First-principles data

[vdW-DF3-opt2] Al4BaSe7 (Pc): mean atomic volume = 26.1 A^3/atom [expt.: volume = 25.32 Å³/atom (93 K, diffraction)]
[r²SCAN+D3] rhombohedral Bi2Te3 (remark: of the electrons alone, at long wavelengths): optical index n = 4.91, birefringence = 1.01 [expt.: refractive index = 9.2 (single crystal, at 11000 nm, 118 K, infrared)]
[HSE06 hybrid DFT] α-Ta2C (P-3m1): formation energy from the elements = -0.77 eV/atom [expt.: formation enthalpy = -197.5 kJ/mol, or -0.6823 eV/atom (298 K)]
[vdW-DF-cx] half-Heusler CoTiSb: net magnetization = 0.00 μB per atom
[r²SCAN+U] rutile-type FeF2: elastic constant C33 = 176 GPa, elastic constant C44 = 34.3 GPa, elastic constant C66 = 82.0 GPa [expt.: C33 = 184 GPa (1.5 K)]
[PBE+D3] Cs2AgBiBr6 (Fm-3m) (remark: without LO-TO splitting): highest phonon wavenumber at q = 0 (without LO–TO splitting) = 173 cm^-1 [expt.: highest zone-centre phonon = 177.3 cm⁻¹ (single crystal, multi-wavelength Raman spectroscopy)]
[MS2] Ni2YB2C (I4/mmm): elastic constant C33 = 299 GPa, elastic constant C44 = 68.1 GPa, elastic constant C66 = 145 GPa [expt.: C33 = 261 GPa (single crystal, 300 K, resonant ultrasound spectroscopy), C44 = 67 GPa (300 K, time of flight), C66 = 142 GPa (300 K, ultrasound)]
[r²SCAN+U with independent particles and r²SCAN+U's gap, where absorption reaches 1 per μm] perovskite MnRbF3, lattice parameters and atomic positions from r2SCAN+U (remark: by direct transitions alone, 1.35 eV above the indirect gap): computed optical bandgap = 5.81 eV
[vdW-DF2] defect chalcopyrite In2CdTe4: unit-cell parameter a = 6.570 Å, c-axis length = 13.084 Å [expt.: a = 6.205, c = 12.4 Å (thiogallate)]
[vdW-DF2] Ti5Si3 (P63/mcm): incompressibility = 123 GPa [expt.: bulk modulus = 140 GPa (single crystal, Hill average of elastic constants measured by resonance)]
[G0W0 from r²SCAN, plus r²SCAN's shift by spin-orbit coupling] orthorhombic InLaO3 (Pnma), r²SCAN-relaxed geometry: computed lowest direct bandgap = 4.70 eV
[DFT (PBEsol)] InTi2C MAX phase: formation energy from the elements = -0.75 eV/atom
[HSEsol] CdBi2S4 (C2/m): computed band-gap energy = 1.98 eV
[r²SCAN0] CoBaF4 (Cmc2_1) (remark: in its own antiferromagnetic order): net magnetization = 0.00 μB per atom
[DFT (PBE)] CaAl2Si2O7(OH)2·H2O (Cmcm): mean atomic volume = 9.2 A^3/atom [expt.: volume = 8.88 Å³/atom (295 K, diffraction)]
[r²SCAN+rVV10] Ca5(BO3)3F (Cm): unit-cell parameter a = 8.098 Å, unit-cell edge length b = 15.981 Å, c-axis length = 3.519 Å, unit-cell angle β = 100.75 ° [expt.: a = 8.129, b = 16.051, c = 3.539 Å (diffraction structure determination, on the paper's own axes)]
[vdW-DF2] α-CdSO4: formation energy from the elements = -1.35 eV/atom [expt.: formation enthalpy = -935 kJ/mol, or -1.62 eV/atom (298 K)]
[rev-vdW-DF2] A15 SnNb3 (Pm-3n): elastic constant C33 = 228 GPa, elastic constant C44 = 27.5 GPa, elastic constant C66 = 27.5 GPa [expt.: C44 = 39.6 GPa (A15, single crystal)]
[DFT (PBE)] LuCo3 (R-3m): Lu spin magnetic moment ms = 0.16 μ_B, Co spin magnetic moment ms = 1.54 μ_B
[B3LYP] YbAgGe (P-62m): unit-cell parameter a = 7.310 Å, c-axis length = 4.420 Å [expt.: a = 7.05, c = 4.14 Å (hexagonal ZrNiAl-type, 300 K, diffraction)]
[optB86b-vdW] Ir3La (R-3m): net magnetization = 0.00 μB per atom
[PET-MAD, Reuss's bound at 300 K, on a structure that the potential relaxed and DFT didn't] niningerite (MgS): incompressibility = 77 GPa [expt.: bulk modulus = 78.9 GPa]
[r²SCANh] marcasite FeTe2 (Pnnm), r²SCAN-relaxed geometry: computed band-gap energy = 1.15 eV [expt.: band gap = 0.35 eV (electrical transport)]
[BEEF-vdW] In4Ba5Te4S7 (Imm2): mean atomic volume = 33.4 A^3/atom [expt.: volume = 31.43 Å³/atom (293 K, diffraction)]
[vdW-DF3-opt2] alpha-V2O5 (Pmmn): mean atomic volume = 12.6 A^3/atom [expt.: volume = 12.80 Å³/atom (292 K, diffraction)]
[vdW-DF3-opt2] Mo2S3 (P21/m): Mo spin magnetic moment ms = 0.00 μ_B
[vdW-DF-cx] CdSiP2 (I-42d): effective isotropic shear modulus μ = 38.8 GPa, isotropic modulus of elasticity E = 100 GPa, Poisson coefficient ν in the isotropic approximation = 0.294, elastic constant C11 = 121 GPa, elastic constant C12 = 60.3 GPa, elastic constant C13 = 66.3 GPa
[PBE+D3] trirutile Ta2CoO6 (remark: D3 may have made this false): mean atomic volume = 11.6 A^3/atom [expt.: volume = 11.43 Å³/atom (diffraction)]
[PBE+D3] fcc Cs: unit-cell parameter a = 7.619 Å
[DFT (PBE)] yttrium iron garnet (Fe5Y3O12): P-wave velocity = 6.75 km/s, vT = 3.58 km/s, θ_Debye = 520 K [expt.: longitudinal speed of sound = 7.193 km/s (garnet, cubic, 293 K, Hill average of single-crystal constants, ultrasonic pulse), transverse speed of sound = 3.886 km/s (garnet, cubic, 293 K, Hill average of single-crystal constants, ultrasonic pulse), Debye temperature = 600 K]
[r²SCAN+D4] ZnEr2BaO5 (Pnma): mean atomic volume = 13.4 A^3/atom [expt.: volume = 13.70 Å³/atom (diffraction)]
[r²SCAN+D4] orthorhombic α-CuSCN: formation energy from the elements = 0.14 eV/atom